Calculated properties

[GGA-PBE] orthorhombic tridymite (SiO2) [#20], under uniaxial strain of +1% in the [001] direction: volume = 15.9 Å³/atom [measured: unstrained SiO2 (C2221): volume = 15.08 Å³/atom (diffraction)]
[GGA-PBE] orthorhombic TiSnO4 [#51] (remark: without LO-TO splitting): highest zone-center phonon = 946 cm-1
[GGA-PBE] rhombohedral Mg5ZnSe6 [#146]: bulk modulus = 46 GPa
[EAM (force field)] W2Mo5 [C2/m], -0.5% uniaxial strain along [001]: energy relative to the unstrained cell = 0.438 meV/atom, uniaxial stress, positive in tension = -1.779 GPa
[GGA-PBE] trigonal In2AlP2As [#156], (0001) in-plane biaxial strain of +1.5%: calculated smallest direct gap = 0.676 eV
[PET-OMat-S (machine-learned potential)] hexagonal ScCo3P2 [#191] (remark: without LO-TO splitting): highest zone-center phonon = 416 cm-1
[DFT-LDA] monoclinic AlGaAs2 [#8]: formation energy = -0.41 eV/atom
[GGA-PBE] Mg5Cd2O7 [I4/mmm], +3% biaxial strain in the (001) plane, other dimensions held: electron effective mass = 0.24 m_e
[AM05] Nb2CO [P-6m2], at 15 GPa: calculated band gap = 0.00 eV
[DFT-LDA] CdZnSSe [P3m1], +1.5% biaxial strain in the (11-20) plane: volume = 23.1 Å³/atom
[revTPSS] cubic Sn3As4 [#215]: hole mass (harmonic mean over directions) = 0.366 m_e, shear modulus (Hill average) = 22.66 GPa, Young's modulus (Hill average) = 57.37 GPa, elastic constant C11 = 60.92 GPa, elastic constant C12 = 30.80 GPa
[GGA-PBEsol] parascandolaite (KMgF3): calculated smallest direct gap = 7.428 eV
[GGA-PBE] rhombohedral TlCu3O2 [#166]: lowest optical phonon at the zone centre (negative if imaginary) = 57.02 cm⁻¹
[GGA-PBEsol] Bi3AsSeSTe4, sheet, on the lattice of Bi3SbSeSTe4: mean distance to the nearest neighbour = 2.876 Å, height between the outermost atoms = 7.251 Å, mean distance from the As site to its 6 nearest neighbours = 2.831 Å
[LDA (VWN)] tetragonal Mn2GaAlGe2 [#99], (110) in-plane biaxial strain of -2.4%: density of states at the Fermi level = 0.797 states/eV per atom, spin polarisation near the Fermi level = -70.13 %, largest spin moment on one atom = 1.504 μB
[MACE-MPA-0 (machine-learned potential)] tetragonal Zr2FeBiTe2 [#115]: formation energy = -0.44 eV/atom